Q: What does PET-OMat-S (machine-learned potential) give for Ga<sub>3</sub>InPAs<sub>3</sub> (Pmm2, No. 25) (remark: without LO-TO splitting)?
A: The highest-frequency Γ mode without LO–TO splitting is 326 1/cm.

Q: What does r2SCAN give for Sc2MgSeSTe2 (P1) (on the lattice of MgIn2SeSTe2) (remark: without LO-TO splitting)?
A: The highest-frequency Γ mode without LO–TO splitting is 336 1/cm.

Task: estimate the HSE06 result for NaSe3 (Imm2) (remark: without LO-TO splitting).
Answer: highest-frequency Γ mode without LO–TO splitting 311 1/cm

Task: estimate the rVV10 result for MnFeS2 (P-4m2) (remark: doubtful; without LO-TO splitting).
Answer: highest-frequency Γ mode without LO–TO splitting 363 1/cm

Task: estimate the PET-OMat-S (machine-learned potential) result for fluorite-type barium fluoride (under biaxial strain of +0.8% in the (110) plane) (remark: without LO-TO splitting).
Answer: highest-frequency Γ mode without LO–TO splitting 234 1/cm
Measurements on unstrained BaF2 (fluorite, Fm-3m) find a highest zone-centre phonon of 240.9 cm⁻¹ (single crystal, 300 K, Raman spectroscopy).

Q: What does HSE06 give for Ga2BNP2 (Cm) (remark: without LO-TO splitting)?
A: The highest-frequency Γ mode without LO–TO splitting is 915 1/cm.

Task: estimate the optB88-vdW result for AlCo<sub>2</sub>Ta (Fm-3m, No. 225) (remark: without LO-TO splitting).
Answer: highest-frequency Γ mode without LO–TO splitting 301 1/cm

Task: estimate the WC result for CsRbHgTe (F-43m) (remark: without LO-TO splitting).
Answer: highest-frequency Γ mode without LO–TO splitting 78 1/cm

Q: What does PBEsol give for CuAsS (P-3m1, No. 164) (-2.4% (10-10) biaxial strain, out-of-plane dimension fixed) (remark: without LO-TO splitting)?
A: The highest-frequency Γ mode without LO–TO splitting is 384 1/cm.

Task: estimate the r2SCAN result for AuRaSeF (P4/nmm, No. 129) (under biaxial strain of -0.5% in the (110) plane) (remark: without LO-TO splitting).
Answer: highest-frequency Γ mode without LO–TO splitting 248 1/cm

Q: What does PET-MAD-S 1.6 (machine-learned potential) give for TlCs<sub>3</sub>F<sub>4</sub> (R3m, No. 160) (under biaxial strain of -1% in the (0001) plane) (remark: without LO-TO splitting)?
A: The highest-frequency Γ mode without LO–TO splitting is 227 1/cm.

Task: estimate the PBEsol result for Ga<sub>2</sub>Mn<sub>2</sub>YC (P4/mmm, No. 123) (uniaxial [100] strain of -3%) (remark: without LO-TO splitting).
Answer: highest-frequency Γ mode without LO–TO splitting 706 1/cm

Q: What does r2SCAN give for VNbO<sub>5</sub> (Ama2, No. 40) (under biaxial strain of +1.2% in the (001) plane) (remark: without LO-TO splitting)?
A: The highest-frequency Γ mode without LO–TO splitting is 1050 1/cm.

Task: estimate the PET-MAD-S 1.6 (machine-learned potential) result for Ir<sub>2</sub>HfSc<sub>2</sub> (P-3m1, No. 164) (remark: without LO-TO splitting).
Answer: highest-frequency Γ mode without LO–TO splitting 248 1/cm

Q: What does PET-MAD-S 1.6+D3(BJ) (machine-learned potential) give for VNIF<sub>3</sub> (P-1, No. 2) (remark: without LO-TO splitting)?
A: The highest-frequency Γ mode without LO–TO splitting is 1116 1/cm.

Task: estimate the PET-OMAD-S (machine-learned potential) result for Cu3Sc3SiSe8 (P-4) (-3.6% biaxial strain in the (001) plane) (remark: without LO-TO splitting).
Answer: highest-frequency Γ mode without LO–TO splitting 399 1/cm

Q: What does SevenNet-0 (machine-learned potential) give for Be<sub>2</sub>Cd<sub>2</sub>SSe<sub>3</sub> (P3m1, No. 156) (remark: without LO-TO splitting)?
A: The highest-frequency Γ mode without LO–TO splitting is 578 1/cm.

Q: What does PET-MAD-S 1.6 (machine-learned potential) give for K<sub>2</sub>GeCl<sub>6</sub> (I4/m, No. 87) (remark: without LO-TO splitting)?
A: The highest-frequency Γ mode without LO–TO splitting is 309 1/cm.

Q: What does HSE06 give for RuCoNi2Si8 (P4/mmm) (remark: without LO-TO splitting)?
A: The highest-frequency Γ mode without LO–TO splitting is 452 1/cm.

Task: estimate the LDA result for hexagonal cesium vanadium trichloride (P6<sub>3</sub>/mmc, No. 194) (remark: not the ground state; without LO-TO splitting).
Answer: highest-frequency Γ mode without LO–TO splitting 351 1/cm

Task: estimate the PBEsol result for PtBa<sub>2</sub>H<sub>4</sub> (I4/mmm, No. 139) (remark: without LO-TO splitting).
Answer: highest-frequency Γ mode without LO–TO splitting 1967 1/cm

Q: What does PBEsol give for Cu<sub>2</sub>Lu<sub>2</sub>S<sub>2</sub>TeSe (Cm, No. 8) (remark: without LO-TO splitting)?
A: The highest-frequency Γ mode without LO–TO splitting is 292 1/cm.

Task: estimate the HSE06 result for cubic perovskite FeBaO<sub>3</sub> (P = 3 GPa) (remark: without LO-TO splitting).
Answer: highest-frequency Γ mode without LO–TO splitting 461 1/cm

Task: estimate the HSE06 result for AlCuBaSi<sub>2</sub> (I-4m2, No. 119) (+1.6% [001] uniaxial strain, lateral dimensions fixed) (remark: without LO-TO splitting).
Answer: highest-frequency Γ mode without LO–TO splitting 347 1/cm